Computed values

Compound, Symmetry, Case, Theory, Cell volume per atom [A^3/atom], measured
B₃As₂Sb, P3m1, -2.25% biaxial strain in the (10-10) plane, PET-OMat-S (machine-learned potential), 15, -
CsSrBiBr₆, P312, +0.8% biaxial strain in the (11-20) plane, PET-OMat-S+D3(BJ) (machine-learned potential), 43, -
LiNbIrGa, F-43m, -, PBEsol, 14, -
Na2CaHfTe4, P2/m, -2.4% biaxial strain in the (001) plane, PBEsol, 29, -
MoW₂N₃, Cm, -, PBEsol, 10, -
Tl₂Cu₆Se₃S, Cm, -, PBEsol, 18, -
2H-NbSe₂, -, +4.5% biaxial strain in the (0001) plane, HSE06+D3(BJ), 22, unstrained NbSe2 (P63/mmc): volume 21.44 Å³/atom (diffraction)
IrRh, I41/amd, -, PET-OMat-S (machine-learned potential), 14, -
Zn₃S₂Se, Cmc2₁, -, r²SCAN, 21, -
Al5P2AsSb2, R3m, -, r2SCAN+SOC, 24, -
Y₄Ir₂AgAuC₂, I4/mmm, -, r²SCAN, 19, -
Hf2NbN2, R3m, -, r²SCAN, 13, -